Simulation summary

Compound  Space group  Case  Functional  Remark  Result  observed
Mg<sub>2</sub>SeSn<sub>3</sub>Te<sub>4</sub>  No. 160  -  PET-MAD-S 1.6 (machine-learned potential)  -  volume 29.0 Å³/atom  -
Pb4CdSeTe4  I4/mmm  -  r²SCAN  -  volume 33.0 Å³/atom  -
cubic Nb<sub>3</sub>Sn  -  biaxial ε<sub>∥</sub> = -2%, (110) plane  HSE12s  doubtful: the cells may differ in a second way, such as a distortion that only some of them made, so their differences needn't come from the stated change  density of states within about 0.2 eV of the Fermi level 0.912 states/eV per atom  -
Li2MnCl4  I-42m  +2.4% biaxial strain in the (001) plane  DD-r2SCANH  -  computed band gap 7.86 eV  -
MoSe<sub>6</sub>W<sub>2</sub>  No. 187  -  PBEsol+DMFT  -  largest lasting moment of a d shell in the paramagnet 0.064 μB; largest instantaneous moment of a d shell 1.748 μB  -
Se<sub>2</sub>Sr<sub>2</sub>Te  No. 139  -  PBEsol  -  electron effective mass 0.30 m_e  -
HgN<sub>6</sub>  No. 14  -  HSE06+D3(BJ)  -  computed smallest direct gap 3.710 eV  -
Ga<sub>4</sub>PtRu<sub>3</sub>  No. 166  -  PBEsol  -  formation energy -0.45 eV/atom  -
NbMnSb  P4/nmm  -  PBEsol  -  density of states within about 0.2 eV of the Fermi level 0.834 states/eV per atom  -
Co<sub>2</sub>GaGe  No. 225  lattice parameters set to Co<sub>2</sub>AlGe values  BEEF-vdW  -  magnetic moment 0.31 μB/atom  -
ClF<sub>3</sub>Ge  No. 36  at 3 GPa  HSE06+D3  -  volume 16.2 Å³/atom  -
S<sub>2</sub>W  No. 166  -  r2SCAN-L  doubtful: it includes the strain energy of another functional's geometry  formation energy -0.61 eV/atom  S2W (P63/mmc): formation enthalpy = -259.4 kJ/mol (thermochemical tables)